Relaxed structures from a DFT study of interstitial Ni in ZnTe (F-43m)

They can include metastable forms and reference structures, such as a clean host or a free molecule. Learned potentials proposed many of the starting structures, and made any amorphous part.

A periodic cell (NiTe27Zn27, charge -2), relaxed in r2SCAN+rVV10:
55
Lattice="9.1221 0 -9.1221 0 9.1221 -9.1221 9.1221 9.1221 0" pbc="T T T"
Te 10.63 10.702 -16.742
Te 13.676 13.757 -16.721
Te 16.696 16.8 -16.688
Zn 9.11 6.151 -15.225
Zn 15.201 12.226 -15.206
Zn 9.066 12.129 -15.121
Te 10.689 7.648 -13.838
Te 13.68 10.676 -13.705
Te 10.627 13.706 -13.685
Te 16.715 13.729 -13.679
Te 13.675 16.783 -13.7
Te 7.712 10.548 -13.53
Zn 12.167 12.239 -12.175
Zn 15.124 15.234 -12.17
Zn 12.088 6.254 -12.045
Zn 9.468 9.016 -11.85
Ni 9.884 6.771 -11.138
Te 10.563 4.42 -10.676
Te 13.82 7.649 -10.664
Te 7.465 7.565 -10.628
Te 4.556 10.678 -10.64
Te 16.673 10.668 -10.625
Te 7.587 13.704 -10.626
Te 13.688 13.688 -10.627
Te 10.635 16.746 -10.631
Te 10.762 10.858 -10.514
Zn 11.273 8.221 -10.026
Zn 9.099 0.04 -9.117
Zn 12.184 3.106 -9.108
Zn 3.031 6.092 -9.114
Zn 15.235 6.154 -9.11
Zn 6.079 9.178 -9.113
Zn 9.13 12.264 -9.091
Zn 9.059 6.074 -9.002
Zn 15.084 12.097 -9.013
Te 13.539 10.503 -7.686
Te 4.588 7.608 -7.622
Te 7.604 10.684 -7.596
Te 7.536 4.493 -7.548
Te 10.578 7.603 -7.503
Te 10.655 13.717 -7.544
Zn 3.075 9.178 -6.176
Zn 6.066 0.213 -6.061
Zn 3.162 3.024 -6.124
Zn 12.136 6.148 -6.052
Zn 9.114 9.153 -6.051
Zn 6.046 6.056 -6.037
Te 7.599 7.61 -4.568
Te 10.646 10.669 -4.586
Te 4.511 4.587 -4.502
Zn 6.116 3.049 -3.093
Zn 6.116 9.161 -3.071
Zn 9.062 12.108 -3.074
Zn 3.028 0.037 -3.041
Zn 9.111 6.105 -3.023

A periodic cell (NiTe64Zn64, charge -1, atomic moments summing to 0.6 μB), relaxed in r2SCAN+rVV10:
129
Lattice="-12.1628 0 12.1628 0 12.1628 12.1628 -12.1628 12.1628 0" pbc="T T T"
Zn -9.128 6.09 3.043
Zn -12.17 9.14 3.044
Zn -0.879 3.909 3.91
Te -10.632 10.652 4.543
Te -4.661 4.594 4.605
Te -7.628 7.627 4.564
Te -13.702 13.579 4.573
Ni -2.243 5.256 5.299
Zn -6.086 0.012 6.096
Zn -9.128 3.047 6.086
Zn -12.17 6.091 6.085
Zn -6.148 6.122 6.115
Zn -15.21 9.127 6.085
Zn -9.144 9.147 6.078
Zn -3.077 9.183 6.104
Zn -12.158 12.133 6.083
Zn -15.172 15.168 6.061
Te -7.627 4.565 7.624
Te -10.652 7.61 7.606
Te -4.573 7.616 7.61
Te -13.695 10.642 7.612
Te -7.609 10.654 7.605
Te -16.74 13.704 7.613
Te -10.641 13.684 7.586
Te -13.721 16.76 7.703
Zn -12.168 3.047 9.133
Zn -6.104 3.041 9.142
Zn -15.208 6.087 9.123
Zn -9.14 6.084 9.136
Zn -18.254 9.127 9.127
Zn -12.18 9.128 9.126
Zn -6.088 9.138 9.127
Zn -21.285 12.161 9.133
Zn -15.224 12.173 9.121
Zn -9.13 12.177 9.124
Zn -12.143 15.185 9.122
Zn -3.077 6.122 9.182
Te -10.624 4.545 10.643
Te -13.692 7.609 10.642
Te -7.607 7.612 10.646
Te -16.727 10.638 10.649
Te -10.652 10.649 10.645
Te -13.689 13.685 10.646
Te -7.607 13.694 10.646
Te -10.648 16.73 10.642
Te -4.565 10.654 10.65
Te -19.784 13.684 10.657
Te -16.747 16.73 10.664
Te -13.689 19.792 10.664
Zn -12.146 6.088 12.121
Zn -18.239 6.099 12.175
Zn -6.097 6.088 12.177
Zn -21.284 9.136 12.155
Zn -15.227 9.108 12.183
Zn -9.126 9.136 12.164
Zn -3.039 9.148 12.183
Zn -24.233 12.236 12.23
Zn -18.261 12.163 12.16
Zn -12.173 12.17 12.165
Zn -6.085 12.178 12.169
Zn -21.365 15.113 12.236
Zn -15.211 15.211 12.165
Zn -9.128 15.217 12.163
Zn -12.169 18.257 12.164
Te -13.665 4.547 13.566
Te -16.717 7.583 13.722
Te -10.638 7.598 13.676
Te -13.689 10.644 13.683
Te -7.605 10.65 13.69
Te -19.776 10.65 13.682
Te -16.728 13.683 13.682
Te -10.644 13.686 13.683
Te -4.55 13.682 13.683
Te -19.765 16.705 13.655
Te -13.686 16.727 13.687
Te -7.605 16.725 13.688
Te -16.728 19.772 13.692
Te -10.645 19.77 13.683
Te -13.667 22.816 13.669
Te -22.936 13.811 13.806
Zn -21.363 12.236 15.103
Zn -15.136 6.006 15.181
Zn -18.255 9.129 15.191
Zn -12.14 9.132 15.18
Zn -6.088 9.128 15.214
Zn -15.209 12.17 15.204
Zn -9.126 12.168 15.209
Zn -18.258 15.212 15.203
Zn -12.166 15.209 15.202
Zn -6.08 15.188 15.185
Zn -15.209 18.25 15.206
Zn -21.238 18.252 15.173
Zn -15.211 24.291 15.196
Te -13.724 7.697 16.741
Te -10.644 10.646 16.727
Te -16.749 10.666 16.72
Te -19.773 13.666 16.697
Te -13.685 13.69 16.723
Te -7.607 13.687 16.725
Te -22.69 16.712 16.685
Te -16.726 16.727 16.725
Te -10.65 16.726 16.725
Te -19.764 19.775 16.728
Te -13.689 19.766 16.727
Te -16.74 22.801 16.734
Zn -12.144 6.011 18.145
Zn -18.263 12.188 18.237
Zn -12.168 12.171 18.247
Zn -21.255 15.197 18.234
Zn -15.208 15.211 18.244
Zn -18.253 18.25 18.242
Zn -21.309 21.27 18.26
Te -22.858 19.746 19.743
Te -13.688 10.662 19.778
Te -16.73 13.692 19.766
Te -10.644 13.682 19.767
Te -19.766 16.73 19.768
Te -13.687 16.727 19.764
Te -16.731 19.766 19.766
Te -19.773 22.799 19.761
Zn -12.159 9.131 21.285
Zn -15.202 12.181 21.295
Zn -18.251 15.219 21.284
Zn -21.309 18.264 21.262
Te -13.666 13.663 22.806
Te -16.734 16.731 22.801
Te -19.77 19.756 22.801
Te -22.811 22.813 22.81
Zn -15.206 15.191 24.286

A periodic cell (NiTe27Zn27, charge +1, atomic moments summing to 0.9 μB), relaxed in r2SCAN+rVV10:
55
Lattice="9.1221 0 -9.1221 0 9.1221 -9.1221 9.1221 9.1221 0" pbc="T T T"
Te 10.646 10.636 -16.734
Te 13.691 13.666 -16.734
Te 16.723 16.716 -16.722
Zn 6.101 9.11 -15.188
Zn 9.127 12.144 -15.214
Zn 15.205 12.173 -15.195
Zn 12.233 15.2 -15.194
Zn 18.237 15.201 -15.205
Te 10.633 7.588 -13.691
Te 7.601 10.647 -13.685
Te 13.648 10.641 -13.7
Te 10.678 13.653 -13.667
Te 16.719 13.676 -13.683
Te 13.688 16.724 -13.666
Zn 9.105 9.105 -12.185
Zn 18.233 12.175 -12.168
Zn 15.207 15.197 -12.167
Zn 3.045 9.131 -12.15
Zn 12.186 12.097 -12.07
Zn 15.043 9.237 -12.013
Te 10.646 4.542 -10.654
Te 7.61 13.696 -10.671
Te 7.581 7.601 -10.649
Te 13.627 7.558 -10.596
Te 4.561 10.643 -10.645
Te 10.586 10.612 -10.621
Te 16.735 10.636 -10.624
Te 13.666 13.694 -10.634
Te 10.647 16.727 -10.644
Zn 9.11 6.076 -9.191
Zn 15.103 12.084 -9.164
Zn 3.021 6.098 -9.103
Zn 0.007 9.108 -9.106
Zn 6.07 9.131 -9.125
Zn 12.147 9.158 -9.113
Zn 9.103 12.195 -9.111
Zn 6.104 15.197 -9.115
Te 7.574 4.518 -7.656
Te 4.562 7.602 -7.608
Te 7.583 10.65 -7.611
Te 13.653 10.611 -7.554
Te 10.637 13.681 -7.599
Te 10.572 7.54 -7.535
Zn 3.032 3.076 -6.063
Zn 6.106 6.122 -6.085
Zn 3.02 9.105 -6.093
Zn 9.103 9.214 -6.054
Ni 8.934 5.987 -5.93
Te 4.589 4.577 -4.573
Te 7.549 7.697 -4.505
Te 10.655 10.654 -4.541
Zn 3.027 6.071 -3.066
Zn 9.122 6.125 -3.055
Zn 6.079 3.049 -3.039
Zn 3.043 3.039 -0.004

A periodic cell (NiTe27Zn27, charge +2, net moment 2 μB), relaxed in HSE06 with forces of up to 0.14 eV/Å left:
55
Lattice="9.1221 0 -9.1221 0 9.1221 -9.1221 9.1221 9.1221 0" pbc="T T T"
Zn 9.114 9.103 -18.213
Te 10.646 10.634 -16.735
Te 13.691 13.655 -16.737
Te 16.723 16.71 -16.712
Zn 6.107 9.1 -15.19
Zn 12.124 9.102 -15.2
Zn 9.134 12.09 -15.207
Zn 15.209 12.179 -15.189
Zn 12.286 15.208 -15.204
Zn 18.235 15.194 -15.2
Te 10.622 7.587 -13.689
Te 7.597 10.642 -13.685
Te 13.649 10.64 -13.703
Te 10.665 13.678 -13.659
Te 16.717 13.675 -13.681
Te 13.69 16.735 -13.656
Zn 9.103 9.099 -12.193
Zn 18.225 12.181 -12.173
Zn 15.217 15.197 -12.18
Zn 3.053 9.136 -12.148
Zn 15.034 9.258 -12
Zn 12.221 12.077 -12.038
Zn 9.113 15.236 -12.045
Te 10.644 4.537 -10.654
Te 7.573 7.608 -10.656
Te 13.648 7.537 -10.618
Te 10.582 10.615 -10.626
Te 16.738 10.639 -10.62
Te 4.565 10.651 -10.644
Te 7.588 13.669 -10.641
Te 13.664 13.719 -10.632
Te 10.661 16.746 -10.625
Zn 9.123 6.091 -9.243
Zn 12.219 9.203 -9.185
Zn 15.07 12.07 -9.193
Zn 3.007 6.088 -9.087
Zn 6.068 9.132 -9.133
Zn 9.107 12.189 -9.097
Zn 6.107 15.193 -9.095
Te 7.564 4.539 -7.641
Te 4.543 7.62 -7.616
Te 7.566 10.656 -7.617
Te 10.63 13.676 -7.593
Te 10.582 7.543 -7.541
Te 13.657 10.615 -7.548
Zn 3.015 3.071 -6.068
Zn 5.975 6.119 -6.068
Zn 9.12 9.278 -6.079
Ni 9.022 6.016 -6.016
Te 4.56 4.552 -4.556
Te 7.601 7.622 -4.553
Te 10.656 10.657 -4.529
Zn 3.007 6.069 -3.073
Zn 6.08 3.038 -3.042
Zn 3.042 3.036 -0.008

A periodic cell (NiTe27Zn27, charge +1, net moment 1 μB), relaxed in HSE06 with forces of up to 0.10 eV/Å left:
55
Lattice="9.1221 0 -9.1221 0 9.1221 -9.1221 9.1221 9.1221 0" pbc="T T T"
Te 10.653 10.604 -16.752
Te 16.731 16.673 -16.754
Te 13.678 13.654 -16.742
Te 10.633 7.575 -13.695
Te 7.602 10.63 -13.682
Te 13.67 10.629 -13.693
Te 16.719 13.65 -13.703
Te 10.563 13.656 -13.692
Te 13.69 16.79 -13.708
Ni 12.836 14.487 -12.855
Zn 6.15 6.098 -12.197
Zn 9.117 9.093 -12.182
Zn 12.123 12.062 -12.135
Te 10.636 4.54 -10.661
Te 13.67 7.578 -10.656
Te 4.564 10.634 -10.655
Te 16.73 10.605 -10.68
Te 10.634 16.713 -10.653
Te 7.593 7.594 -10.639
Te 10.605 10.598 -10.626
Te 7.59 13.661 -10.649
Te 13.673 13.652 -10.578
Zn 6.169 2.961 -9.099
Zn 2.999 6.11 -9.083
Zn 9.13 6.069 -9.149
Zn 6.066 9.119 -9.126
Zn 12.165 9.096 -9.136
Zn 9.106 12.162 -9.121
Te 7.594 4.571 -7.614
Te 4.558 7.593 -7.599
Te 10.617 7.597 -7.619
Te 7.596 10.619 -7.615
Te 13.665 10.631 -7.625
Te 10.633 13.658 -7.606
Zn 6.176 0.05 -6.194
Zn 9.083 2.964 -6.18
Zn 12.18 6.11 -6.171
Zn 6.059 6.076 -6.074
Zn 3.031 9.103 -6.077
Zn 9.111 9.122 -6.084
Zn 6.077 12.14 -6.101
Zn 12.161 12.164 -6.084
Zn 9.126 15.185 -6.084
Te 4.546 4.547 -4.569
Te 7.582 7.598 -4.578
Te 10.635 10.634 -4.583
Zn 6.066 3.047 -3.054
Zn 3.03 6.07 -3.05
Zn 6.055 9.103 -3.052
Zn 9.128 12.153 -3.054
Zn 3.006 0.035 -3.023
Zn 9.066 6.114 -3.017
Zn 3.03 3.032 -0.026
Zn 6.062 6.064 -0.025
Zn 9.108 9.108 -0.011

A periodic cell (NiTe27Zn27), relaxed in HSE06:
55
Lattice="9.1221 0 -9.1221 0 9.1221 -9.1221 9.1221 9.1221 0" pbc="T T T"
Te 10.658 10.628 -16.732
Te 13.695 13.666 -16.737
Te 16.735 16.696 -16.739
Zn 12.191 15.179 -15.206
Zn 15.246 18.242 -15.246
Te 10.642 7.599 -13.68
Te 7.602 10.631 -13.685
Te 13.691 10.627 -13.686
Te 10.585 13.7 -13.671
Te 16.735 13.669 -13.692
Te 13.665 16.774 -13.67
Ni 12.901 14.46 -12.891
Zn 12.163 6.086 -12.16
Zn 9.125 9.124 -12.156
Zn 12.187 12.164 -12.175
Zn 15.204 15.187 -12.187
Te 7.586 7.583 -10.661
Te 10.657 10.649 -10.657
Te 16.732 10.627 -10.659
Te 10.641 4.558 -10.642
Te 13.682 7.597 -10.643
Te 4.57 10.644 -10.64
Te 7.598 13.672 -10.639
Te 13.671 13.707 -10.576
Te 10.641 16.721 -10.639
Zn 6.118 3.007 -9.119
Zn 3.021 6.115 -9.085
Zn 9.123 6.094 -9.124
Zn 6.09 9.123 -9.127
Zn 12.157 9.12 -9.124
Zn 9.13 12.166 -9.125
Te 7.603 4.558 -7.604
Te 4.571 7.607 -7.592
Te 10.66 7.578 -7.589
Te 7.612 10.632 -7.608
Te 13.682 10.63 -7.605
Te 10.64 13.675 -7.595
Zn 3.047 3.045 -6.08
Zn 9.12 3.008 -6.117
Zn 0.011 6.075 -6.072
Zn 6.082 6.082 -6.075
Zn 3.047 9.12 -6.072
Zn 9.133 9.118 -6.087
Zn 6.083 12.161 -6.078
Te 4.561 4.558 -4.56
Te 7.6 7.603 -4.566
Te 10.639 10.645 -4.569
Zn 3.02 0.032 -3.019
Zn 0.009 3.05 -3.047
Zn 6.083 3.046 -3.044
Zn 9.099 6.106 -3.018
Zn 6.078 9.115 -3.045
Zn 0.006 0.001 -0.004
Zn 3.047 3.048 -0.009
Zn 6.076 6.074 -0.01

A periodic cell (NiTe27Zn27, charge -1, net moment 1 μB), relaxed in HSE06 with forces of up to 0.13 eV/Å left:
55
Lattice="9.1221 0 -9.1221 0 9.1221 -9.1221 9.1221 9.1221 0" pbc="T T T"
Te 10.611 10.668 -16.76
Te 13.6 13.76 -16.78
Te 16.622 16.8 -16.843
Zn 18.167 15.323 -15.294
Zn 12.104 9.148 -15.23
Zn 15.025 12.182 -15.206
Te 10.622 7.596 -13.713
Te 13.628 10.6 -13.661
Te 7.578 10.669 -13.729
Te 10.617 13.708 -13.724
Te 16.641 13.723 -13.705
Te 13.641 16.776 -13.73
Zn 9.104 9.15 -12.23
Zn 12.132 12.191 -12.201
Zn 18.199 12.23 -12.202
Zn 15.146 15.264 -12.187
Zn 12.202 6.178 -12.139
Zn 15.148 9.084 -12.119
Te 10.617 4.608 -10.694
Te 7.568 7.646 -10.686
Te 10.672 10.602 -10.703
Te 4.524 10.703 -10.695
Te 16.695 10.679 -10.696
Te 13.655 13.712 -10.681
Te 7.558 13.763 -10.736
Te 10.61 16.772 -10.694
Te 13.783 7.507 -10.555
Zn 9.124 12.187 -9.305
Zn 9.099 6.129 -9.164
Zn 12.219 9.086 -9.19
Zn 6.034 9.174 -9.178
Zn 15.181 12.193 -9.159
Zn 12.151 15.263 -9.184
Zn 12.127 3.097 -9.138
Zn 18.199 9.17 -9.145
Ni 6.135 15.118 -9.079
Te 7.553 10.683 -7.658
Zn 7.481 13.735 -7.718
Te 10.63 13.723 -7.693
Te 7.572 4.6 -7.642
Te 4.53 7.646 -7.643
Te 10.604 7.655 -7.643
Te 13.645 10.682 -7.643
Zn 9.097 3.078 -6.122
Zn 6.054 6.13 -6.112
Zn 12.114 6.121 -6.12
Zn 9.085 9.183 -6.13
Zn 15.196 9.17 -6.142
Zn 12.14 12.232 -6.139
Te 4.527 4.606 -4.596
Te 7.576 7.653 -4.606
Te 10.602 10.71 -4.616
Zn 6.084 3.097 -3.087
Zn 9.1 6.117 -3.101
Zn 12.124 9.186 -3.089

A periodic cell (NiTe27Zn27, charge -2), relaxed in HSE06:
55
Lattice="9.1221 0 -9.1221 0 9.1221 -9.1221 9.1221 9.1221 0" pbc="T T T"
Te 13.811 13.751 -17
Te 10.696 10.709 -16.767
Te 16.798 16.794 -16.796
Zn 12.766 14.775 -14.767
Zn 14.694 12.878 -14.7
Te 16.999 13.733 -13.819
Te 13.75 17.004 -13.767
Te 10.698 7.671 -13.712
Te 7.677 10.668 -13.693
Te 13.624 10.686 -13.626
Te 10.608 13.633 -13.596
Ni 13.038 13.155 -13.03
Zn 14.768 14.776 -12.77
Zn 8.96 8.938 -12.153
Zn 6.115 12.178 -12.177
Zn 11.767 11.802 -11.773
Te 7.413 7.366 -10.781
Te 10.664 4.617 -10.662
Te 13.715 7.676 -10.702
Te 16.768 10.71 -10.696
Te 7.684 13.682 -10.684
Te 10.695 16.779 -10.691
Te 4.639 10.636 -10.637
Te 13.589 13.626 -10.602
Te 10.364 10.314 -10.372
Zn 6.103 3.097 -9.172
Zn 6.277 9.082 -9.158
Zn 3.073 6.131 -9.149
Zn 9.125 6.247 -9.136
Zn 12.154 8.946 -8.967
Zn 8.978 12.108 -8.972
Te 13.694 10.667 -7.679
Te 10.685 13.679 -7.678
Te 7.622 4.575 -7.624
Te 4.586 7.636 -7.623
Te 7.467 10.66 -7.467
Te 10.763 7.381 -7.433
Zn 9.162 9.093 -6.271
Zn 6.176 0.143 -6.176
Zn 0.155 6.178 -6.192
Zn 3.061 3.053 -6.11
Zn 9.174 3.097 -6.102
Zn 6.106 6.113 -6.103
Zn 3.104 9.207 -6.109
Te 4.587 4.566 -4.586
Te 7.626 7.639 -4.589
Te 10.644 10.635 -4.632
Zn 3.078 0.12 -3.069
Zn 0.092 3.083 -3.09
Zn 3.072 6.116 -3.067
Zn 9.155 6.137 -3.071
Zn 6.114 9.211 -3.107
Zn 6.199 6.185 -0.156
Zn 0.064 0.082 -0.063
Zn 3.093 3.084 -0.084

A periodic cell (NiTe27Zn27, charge +4), relaxed in HSE06 with forces of up to 0.12 eV/Å left:
55
Lattice="9.1221 0 -9.1221 0 9.1221 -9.1221 9.1221 9.1221 0" pbc="T T T"
Te 13.705 13.638 -16.751
Te 10.686 10.662 -16.698
Te 16.721 16.692 -16.725
Zn 9.136 6.096 -15.192
Zn 12.159 9.104 -15.186
Te 10.645 7.574 -13.683
Te 13.699 10.604 -13.704
Te 16.748 13.637 -13.712
Te 13.737 16.677 -13.737
Te 7.631 10.664 -13.638
Te 10.709 13.719 -13.615
Zn 6.221 6.077 -12.17
Zn 3.044 9.114 -12.159
Zn 9.145 9.105 -12.167
Zn 12.162 12.041 -12.166
Ni 12.17 15.43 -12.147
Te 10.649 4.534 -10.654
Te 13.675 7.571 -10.65
Te 16.695 10.657 -10.692
Te 13.613 13.72 -10.72
Te 7.616 7.598 -10.629
Te 4.558 10.59 -10.647
Te 10.625 10.605 -10.626
Te 7.578 13.639 -10.619
Te 10.586 16.683 -10.582
Zn 9.15 6.082 -9.152
Zn 6.145 3.02 -9.051
Zn 15.188 6.097 -9.137
Zn 6.09 9.137 -9.115
Zn 12.162 9.1 -9.144
Zn 9.115 12.164 -9.113
Zn 8.984 0.185 -8.979
Zn 3.039 6.076 -8.988
Te 7.603 4.598 -7.603
Te 4.577 7.595 -7.589
Te 10.627 7.59 -7.615
Te 7.603 10.617 -7.602
Te 13.633 10.652 -7.626
Te 10.621 13.637 -7.577
Zn 6.225 0.183 -6.214
Zn 12.175 6.083 -6.208
Zn 9.078 3.044 -6.129
Zn 6.055 6.082 -6.054
Zn 9.117 9.133 -6.088
Zn 6.088 12.161 -6.092
Zn 3.028 3.046 -6.039
Te 4.551 4.536 -4.554
Te 7.591 7.59 -4.575
Te 10.646 10.586 -4.556
Zn 0.038 3.047 -3.055
Zn 6.044 3.051 -3.027
Zn 3.038 6.081 -3.043
Zn 9.002 6.084 -3.026
Zn 6.059 9.1 -3.042
Zn 3.053 3.05 -0.041

A periodic cell (NiTe27Zn27, charge +3, net moment 3 μB), relaxed in HSE06 with forces of up to 0.12 eV/Å left:
55
Lattice="9.1221 0 -9.1221 0 9.1221 -9.1221 9.1221 9.1221 0" pbc="T T T"
Te 10.663 10.587 -16.772
Te 16.745 16.662 -16.772
Te 13.671 13.658 -16.733
Te 10.636 7.572 -13.699
Te 7.598 10.629 -13.672
Te 13.672 10.618 -13.695
Te 10.549 13.637 -13.713
Te 16.709 13.661 -13.699
Te 13.672 16.771 -13.693
Ni 12.825 14.481 -12.852
Zn 6.227 6.144 -12.17
Zn 9.131 9.102 -12.198
Zn 12.128 12.03 -12.126
Te 10.639 4.541 -10.665
Te 13.674 7.571 -10.659
Te 16.748 10.587 -10.691
Te 10.654 16.672 -10.675
Te 7.616 7.623 -10.607
Te 4.558 10.631 -10.646
Te 10.604 10.603 -10.622
Te 7.582 13.648 -10.645
Te 13.696 13.643 -10.571
Zn 9.134 6.058 -9.154
Zn 9.126 18.216 -9.151
Zn 6.215 2.92 -9.071
Zn 2.994 6.103 -9.066
Zn 6.046 9.143 -9.105
Zn 12.182 9.101 -9.146
Zn 9.093 12.174 -9.107
Te 7.592 4.572 -7.611
Te 4.556 7.581 -7.601
Te 10.586 7.62 -7.635
Te 7.585 10.627 -7.603
Te 13.656 10.629 -7.618
Te 10.628 13.651 -7.602
Zn 6.221 0.065 -6.234
Zn 9.055 2.923 -6.227
Zn 12.158 6.152 -6.241
Zn 3.026 3.054 -6.07
Zn 6.047 6.086 -6.064
Zn 3.028 9.109 -6.082
Zn 9.088 9.14 -6.063
Zn 6.071 12.152 -6.094
Zn 9.127 15.193 -6.085
Te 4.548 4.538 -4.567
Te 7.583 7.579 -4.574
Te 10.627 10.631 -4.58
Zn 3.032 6.086 -3.055
Zn 6.059 9.107 -3.052
Zn 9.123 12.17 -3.051
Zn 2.987 0.057 -3.006
Zn 6.05 3.054 -3.042
Zn 9.047 6.102 -3.009
Zn 3.025 3.048 -0.024
Zn 6.059 6.067 -0.025

A periodic cell (NiTe27Zn27, charge +3, net moment 1 μB), relaxed in HSE06 with forces of up to 0.12 eV/Å left:
55
Lattice="9.1221 0 -9.1221 0 9.1221 -9.1221 9.1221 9.1221 0" pbc="T T T"
Te 10.651 10.595 -16.754
Te 16.738 16.669 -16.759
Te 13.671 13.648 -16.733
Zn 12.149 9.112 -15.203
Te 10.633 7.565 -13.694
Te 7.602 10.628 -13.682
Te 13.666 10.613 -13.69
Te 10.55 13.644 -13.708
Te 16.71 13.646 -13.694
Te 13.704 16.795 -13.721
Ni 12.892 14.437 -12.916
Zn 6.165 6.128 -12.171
Zn 9.122 9.108 -12.19
Zn 15.182 9.112 -12.172
Zn 12.114 12.064 -12.126
Te 10.637 4.531 -10.66
Te 13.672 7.565 -10.654
Te 16.73 10.595 -10.675
Te 10.646 16.69 -10.665
Te 7.602 7.599 -10.627
Te 4.557 10.626 -10.646
Te 10.602 10.595 -10.622
Te 7.584 13.646 -10.648
Te 13.688 13.644 -10.57
Zn 9.131 6.072 -9.151
Zn 6.17 2.969 -9.097
Zn 3.003 6.109 -9.085
Zn 6.056 9.133 -9.12
Zn 12.172 9.111 -9.14
Zn 9.098 12.173 -9.115
Te 7.591 4.564 -7.611
Te 4.554 7.583 -7.597
Te 10.606 7.599 -7.625
Te 7.584 10.613 -7.605
Te 13.665 10.626 -7.621
Te 10.629 13.644 -7.602
Zn 6.19 0.069 -6.205
Zn 9.079 2.97 -6.186
Zn 12.155 6.137 -6.185
Zn 3.035 3.047 -6.079
Zn 6.056 6.088 -6.073
Zn 9.102 9.133 -6.075
Zn 6.076 12.148 -6.097
Zn 9.123 15.194 -6.085
Te 4.548 4.535 -4.568
Te 7.578 7.584 -4.574
Te 10.627 10.624 -4.577
Zn 6.06 3.05 -3.05
Zn 3.032 6.081 -3.051
Zn 9.124 12.164 -3.052
Zn 3.008 0.041 -3.025
Zn 9.068 6.11 -3.022
Zn 3.029 3.044 -0.021
Zn 6.065 6.074 -0.02
Zn 9.118 9.116 -0.019

A periodic cell (NiTe27Zn27, charge +2, net moment 2 μB), relaxed in DD-RSH-CAM with forces of up to 0.14 eV/Å left:
55
Lattice="9.1221 0 -9.1221 0 9.1221 -9.1221 9.1221 9.1221 0" pbc="T T T"
Zn 9.11 9.106 -18.213
Te 10.654 10.634 -16.744
Te 13.697 13.655 -16.743
Te 16.723 16.71 -16.716
Zn 6.111 9.101 -15.194
Zn 12.124 9.104 -15.198
Zn 9.137 12.069 -15.213
Zn 15.209 12.176 -15.189
Zn 12.3 15.208 -15.208
Te 10.625 7.586 -13.689
Te 7.595 10.643 -13.682
Te 13.647 10.645 -13.702
Te 16.718 13.676 -13.685
Te 13.698 16.739 -13.657
Te 10.687 13.667 -13.643
Zn 3.054 9.138 -12.151
Zn 9.106 9.098 -12.196
Zn 18.224 12.179 -12.174
Zn 15.221 15.196 -12.183
Zn 15.028 9.25 -11.999
Zn 12.228 12.052 -12.019
Zn 9.12 15.239 -12.037
Te 10.652 4.533 -10.66
Te 7.572 7.613 -10.659
Te 13.64 7.55 -10.609
Te 4.568 10.649 -10.649
Te 10.578 10.61 -10.619
Te 16.735 10.643 -10.62
Te 7.589 13.671 -10.643
Te 13.664 13.721 -10.634
Te 10.662 16.755 -10.619
Zn 9.127 6.088 -9.257
Zn 12.204 9.186 -9.169
Zn 15.048 12.046 -9.202
Zn 3.006 6.089 -9.085
Zn 6.07 9.136 -9.134
Zn 9.104 12.189 -9.096
Zn 6.106 15.198 -9.104
Te 7.546 4.53 -7.66
Te 4.538 7.631 -7.62
Te 10.605 7.567 -7.564
Te 7.568 10.654 -7.614
Te 10.631 13.677 -7.595
Te 13.651 10.611 -7.545
Zn 3.015 3.071 -6.066
Zn 5.962 6.125 -6.071
Zn 9.117 9.263 -6.072
Zn 9.114 15.195 -6.08
Ni 9.024 6.019 -6.01
Te 4.56 4.553 -4.552
Te 7.568 7.66 -4.518
Te 10.656 10.658 -4.527
Zn 3.014 6.075 -3.07
Zn 6.078 3.039 -3.041
Zn 3.048 3.037 -0.012

A periodic cell (NiTe27Zn27, charge +1, net moment 1 μB), relaxed in DD-RSH-CAM:
55
Lattice="9.1221 0 -9.1221 0 9.1221 -9.1221 9.1221 9.1221 0" pbc="T T T"
Te 10.653 10.59 -16.768
Te 16.747 16.677 -16.771
Te 13.664 13.669 -16.726
Te 10.634 7.576 -13.694
Te 7.597 10.629 -13.686
Te 13.657 10.638 -13.681
Te 10.541 13.644 -13.737
Te 16.702 13.668 -13.688
Te 13.712 16.798 -13.729
Ni 12.858 14.48 -12.877
Zn 9.124 9.1 -12.189
Zn 6.164 6.126 -12.132
Zn 12.099 12.075 -12.116
Te 10.635 4.539 -10.659
Te 13.672 7.576 -10.658
Te 16.746 10.589 -10.678
Te 10.676 16.671 -10.694
Te 7.616 7.622 -10.615
Te 4.562 10.64 -10.648
Te 10.598 10.607 -10.619
Te 13.716 13.643 -10.56
Te 7.584 13.662 -10.646
Zn 9.139 18.202 -9.161
Zn 6.175 2.938 -9.091
Zn 3.023 6.085 -9.082
Zn 9.127 6.053 -9.144
Zn 6.058 9.129 -9.114
Zn 12.171 9.101 -9.145
Zn 9.095 12.165 -9.114
Te 7.59 4.559 -7.609
Te 4.556 7.598 -7.596
Te 10.597 7.622 -7.636
Te 7.576 10.637 -7.598
Te 13.668 10.628 -7.618
Te 10.627 13.66 -7.602
Zn 6.18 0.042 -6.197
Zn 9.075 2.939 -6.189
Zn 12.116 6.131 -6.182
Zn 6.06 6.076 -6.076
Zn 3.03 9.106 -6.074
Zn 9.097 9.13 -6.077
Zn 6.068 12.146 -6.091
Zn 12.16 12.164 -6.084
Zn 9.119 15.184 -6.08
Te 4.552 4.547 -4.57
Te 7.578 7.598 -4.575
Te 10.63 10.638 -4.582
Zn 6.066 3.045 -3.053
Zn 3.03 6.067 -3.051
Zn 6.053 9.107 -3.053
Zn 9.12 12.158 -3.055
Zn 3.025 0.039 -3.041
Zn 9.067 6.087 -3.04
Zn 3.031 3.037 -0.018
Zn 6.058 6.062 -0.018
